Crystal	Space group	System	Method	Calculated band gap E$_{g}$ [eV]	observed
WMoSe4	P-6m2	+1% biaxial strain in the (0001) plane	GFN1-xTB (tight binding)	0.93	Mo0.5W0.5Se2 (monolayer, P63/mmc): optical gap = 1.57 eV (monolayer, 300 K, photoluminescence)
PbSi$_{3}$C$_{3}$Sn	#156	applied [1$\bar{1}$00]–[0001] shear of +1.5%	LDA	0.00	-
AlGa$_{2}$Sb$_{3}$	#119	-	GW (G0W0@PBE)	0.76	-
Mo$_{2}$SSe$_{2}$Te	#156	+1.5% isotropic strain within the (0001) plane	GGA-PBEsol	0.28	-
Li4NiF7	F-43m	-	r²SCAN	0.00	-
TaNbRu6	P4/mmm	-0.75% uniaxial strain along [100]	GGA-PBEsol	0.00	-
AgSbPCl	#38	pressurized to 1.5 GPa	PBE+D3(BJ)	0.00	-
rock-salt CsBr	Fm-3m	-	LDA	4.37	CsBr (Pm-3m): band gap = 7.3 eV
ZrHfSc$_{4}$Ba$_{2}$O$_{12}$	#6	pressurized to 16 GPa	HSE06	5.16	-
HfAl$_{2}$BaO$_{6}$	#123	-	HSE06@PBE	3.81	-
TaY$_{3}$O$_{7}$	#20	-1% uniaxial strain parallel to [010]	HSE06@PBE	5.50	-
TaAlN$_{2}$O	#12	+2.4% isotropic strain within the (001) plane	HSE06@PBE	2.60	-